First-principles data

| Crystal | Symmetry | Case | Theory | Remark | Result | experimental value |
|---|---|---|---|---|---|---|
| L12 Fe3Pt | Pm-3m | - | hybrid DFT (HSE06) | - | magnetic moment 2.46 μB/atom | saturation moment per atom 2.2 μB (Cu3Au (L1_2) type, ordered, extrapolated to 0 K, magnetization) |
| siderite (FeCO3) | R-3c | - | revTPSS | - | spin moment of Fe 3.35 μB | ordered moment 5 μB (calcite type, for Fe, neutron diffraction) |
| PtAs2 | Pa-3 | - | DFT (PBE) | - | bulk modulus 136 GPa | bulk modulus 220 GPa (high-pressure equation of state) |
| AuCdCsS2 | Cmme, #67 | - | r2SCANh | - | lattice constant a 6.671 Å; lattice constant b 14.122 Å; lattice constant c 6.105 Å | a = 6.583, b = 14.055, c = 6.037 Å (diffraction, on the paper's own axes) |
| TiCu2Rb2S4 | P4_2/mcm, #132 | - | r2SCAN0 | - | calculated least direct gap 3.97 eV | - |
| cubic perovskite TaKO3 | - | - | hybrid DFT (HSE06) | of the electrons alone, at long wavelengths | refractive index 2.13; birefringence 0.000 | refractive index 2.24 (cubic perovskite, single crystal, paraelectric phase) |
| pyrite-type NiS2 | - | - | HSEsol | - | spin moment of Ni 1.46 μB | ordered moment 1.205 μB (for Ni, 1.5 K, time-of-flight neutron powder diffraction) |
| CdK3B5O10 | P2_1/c, #14 | at the r²SCAN equilibrium geometry | an optimally tuned hybrid with r2SCAN's spin-orbit coupling | - | calculated band gap 7.71 eV | - |
| alpha-IrNa2O3 | - | - | optB88-vdW | without LO-TO splitting | highest zone-center phonon 525 cm-1 | - |
| Fe2MgO4 | Imma, #74 | using the r2SCAN+U-optimized structure | hybrid DFT (HSE06) | on the structure from r²SCAN+U, of the electrons alone, at long wavelengths | refractive index 2.16; birefringence 0.0628 | Fe2MgO4 (magnesioferrite, Fd-3m): refractive index 2.43 (at 671 nm, natural mineral, lithium light) |
| ferroelectric Sn2P2S6 | - | - | rev-vdW-DF2 | - | calculated band gap 1.73 eV | - |
| rock-salt NbN | - | - | MS2 | - | bulk modulus 331 GPa | bulk modulus 292 GPa (single crystal, from measured single-crystal elastic constants) |
| Ru2Si3 | Pbcn | - | HSE06+D3 | - | lattice constant a 10.868 Å; lattice constant b 8.823 Å; lattice constant c 5.446 Å | a = 10.991, b = 8.905, c = 5.495 Å (diffraction, on the paper's own axes) |
| ceria (CeO2) | Fm-3m, #225 | - | PBE0 | - | electronic permittivity 5.65 | electronic permittivity 5.31 (single crystal, transmissivity and reflectivity) |
| Cu2CeSi2 | I4/mmm, #139 | - | HSEsol | - | spin moment of Ce 0.96 μB | ordered moment 0.1 μB (ThCr2Si2 type, for Ce, A-type, slight Si excess, spin-density wave, approximate) |
| D022 Pd3Ta | I4/mmm, #139 | - | r2SCAN0 | - | formation energy -0.60 eV/atom | formation enthalpy -144.4 kJ/mol (direct synthesis calorimetry at 1473 K) |